WC gives wurtzite CdO (space group P63mc) a volume of 16.2 Å³/atom. Experimentally, CdO (Fm-3m) has a volume of 12.94 Å³/atom (diffraction). DFT-r2SCAN predicts that Ag$_{2}$InO$_{4}$Sc (space group P$\bar{3}$m1) has a volume of 14.3 Å³/atom. DFT-PBEsol predicts that HfSeSi (space group P4/nmm) (lattice fixed to that of HfGeSe) has a mean distance to the nearest neighbour of 2.716 Å and a mean distance from the Si site to its 8 nearest neighbours of 2.693 Å. DFT-HSE06 gives As$_{2}$InZn (space group P2/m) (lattice fixed to that of InAuAs$_{2}$) a computed band gap of 0.00 eV. DFT (LDA) predicts that InPd$_{3}$ (space group Pm$\bar{3}$m) (+0.75% isotropic strain within the (111) plane) has a density of states within about 0.2 eV of the Fermi level of 0.814 states/eV per atom, a mean Fermi velocity of 3.565 10⁵ m/s, an energy relative to the unstrained cell of 1.615 meV/atom and a mean in-plane stress, positive in tension of 2.209 GPa. DFT-r2SCAN gives spinel GeMg$_{2}$O$_{4}$ (-1% isotropic strain within the (001) plane) an energy relative to the unstrained cell of 2.048 meV/atom and a mean in-plane stress, positive in tension of -3.324 GPa. MACE-MPA-0 (machine-learned potential) predicts that Al$_{4}$As$_{4}$InN (space group Imm2) has a lowest optical phonon at the zone centre (negative if imaginary) of 45.17 cm⁻¹. DFT-PBEsol gives BiLi$_{2}$Mg$_{2}$Sb (space group P4mm) a bulk modulus of 28 GPa. DFT-PBEsol gives AgAlCd$_{2}$Se$_{4}$ (space group I$\bar{4}$) (P = 2 GPa) a lowest optical phonon at the zone centre (negative if imaginary) of 30.21 cm⁻¹. r2SCAN+rVV10 gives ilmenite-type NiO$_{3}$Ti ([1$\bar{1}$00] axis strained uniaxially by +4.5%) (remark: not the ground state) a net moment of 0.40 μB/atom. In the lab, unstrained NiO3Ti (R-3) shows a saturation moment per atom of 0.446 μB (in a saturating field, 1.5 K, pulsed-field magnetisation). DFT-PBEsol predicts that NiRu$_{2}$W (space group P4/mmm) ([001] axis strained uniaxially by +1%) has a density of states within about 0.2 eV of the Fermi level of 0.609 states/eV per atom, a mean Fermi velocity of 4.468 10⁵ m/s, an energy relative to the unstrained cell of 1.022 meV/atom and a uniaxial stress, positive in tension of 2.565 GPa. DFT (LDA) predicts that S$_{2}$Sn (space group Fd$\bar{3}$m) has a lowest optical phonon at the zone centre (negative if imaginary) of 59.32 cm⁻¹. SevenNet-l3i5+D3(BJ) (machine-learned potential) gives Cl$_{4}$SSc$_{4}$Se$_{3}$ (space group Fmm2) (-2% isotropic strain within the (001) plane) an energy relative to the unstrained cell of 7.388 meV/atom and a mean in-plane stress, positive in tension of -2.570 GPa. DFT-PBEsol predicts that Sr2Cu2SiGe (space group P-6m2) (remark: without LO-TO splitting) has a top optical phonon of 297 cm-1. DFT-PBEsol gives AsCa$_{2}$NaO (space group P4/mmm) (remark: doubtful) a mean electronic relative permittivity of 8.395 and a long-wavelength refractive index (mean over directions) of 2.897. LDA (VWN) gives hcp Co (space group P63/mmc) (+4.5% shear strain between [1-100] and [0001]) a density of states within about 0.2 eV of the Fermi level of 0.900 states/eV per atom, a mean Fermi velocity of 3.347 10⁵ m/s, a spin polarisation near the Fermi level of -57.10 % and a largest spin moment on one atom of 1.590 μB. Experimentally, unstrained Co (P63/mmc) has an ordered moment of 1.71 μB (powder, for Co). DFT-r2SCAN gives Hf2GeN (space group P63/mmc) (+1.2% biaxial strain in the (0001) plane) a density of states within about 0.2 eV of the Fermi level of 0.357 states/eV per atom and a mean in-plane stress, positive in tension of 2.499 GPa. mBEEF predicts that Co$_{5}$Ti (space group P$\bar{6}$2m) (remark: doubtful) has a volume of 11.4 Å³/atom. DFT-r2SCAN predicts that As$_{5}$SbSn$_{2}$ (space group Fmm2) (remark: doubtful: the cell and its end members may not have kept one structure) has an energy of mixing from SnSb3 and SnAs3 in the Pmm2 structure of -19.95 meV/atom. DFT-HSE06 gives Ba$_{2}$BrClMgS$_{2}$ (space group I4mm) a volume of 28.6 Å³/atom. optB86b-vdW gives CaGeO$_{5}$Zr (space group C2/c) (+1.6% isotropic strain within the (001) plane) a computed band gap of 3.81 eV. DFT-HSE06 predicts that In$_{2}$Mg$_{6}$Sr (space group P4/mmm) (remark: without LO-TO splitting) has a top optical phonon of 239 cm-1. PET-MAD-S 1.6 (machine-learned potential) gives GeSi$_{4}$Sn (space group P3m1) ([0001] axis strained uniaxially by +1.6%) a lowest optical phonon at the zone centre (negative if imaginary) of 38.91 cm⁻¹. PET-MAD-S 1.6 (machine-learned potential) predicts that AuLaScSi$_{2}$ (space group I$\bar{4}$m2) has a volume of 20.8 Å³/atom.